Zr3TeCl7 (P-3m1); r2SCAN+rVV10; formation energy -1.97 eV atom⁻¹
LaSnH (lanthanum tin hydride) (Cmcm), (111) facet; r2SCAN; vacuum work function 3.86 eV
PbPtTe (P213); HSE06 with spin-orbit coupling; calculated electronic band gap 0.00 eV
SrMg31Ru32P32 (strontium magnesium ruthenium phosphide) (Cm); r2SCAN; magnetic moment per atom 0.00 Bohr magnetons per atom
CdMoN2 (cadmium molybdenum nitride) (P63mc); HSE06; calculated electronic band gap 0.00 eV
intermetallic LaPd2Al2 (P4/nmm), (112) facet; r2SCAN+rVV10; vacuum work function 3.74 eV
CaRe2O8 (calcium rhenium oxide) (P-3m1); r2SCAN+rVV10; magnetic moment per atom 0.00 Bohr magnetons per atom
Zn2VN3 (zinc vanadium nitride) (Cmc21); HSE06; calculated lowest direct bandgap 2.52 eV; vs observed: Zn2VN3 (alloy, P63mc): band gap 2.15 eV (film, optical transmittance edge)
ScGe3 (scandium germanide) (Cmcm); r2SCAN; ρ_calc 5.91 g/cc; decomposition energy (negative if stable) 63 meV/atom; crystal binding energy relative to isolated atoms 4.30 eV atom⁻¹; density of states at the Fermi level 0.31 per eV per atom
intermetallic Fe3Pt7 (C2/m), (311) facet; r2SCAN; γ_surf 1.90 J/m²
intermetallic BaPt5 (P6/mmm), (10-10) facet; r2SCAN; E_ads(H) from r2SCAN -0.726 eV; r²SCAN adsorption energy of CO -2.52 eV; difference in adsorption energy (H minus CO) at the r2SCAN level 1.80 eV
Y3InN (yttrium indium nitride) (Pm-3m); r2SCAN+rVV10; average volume per atom 22.0 Å^3/atom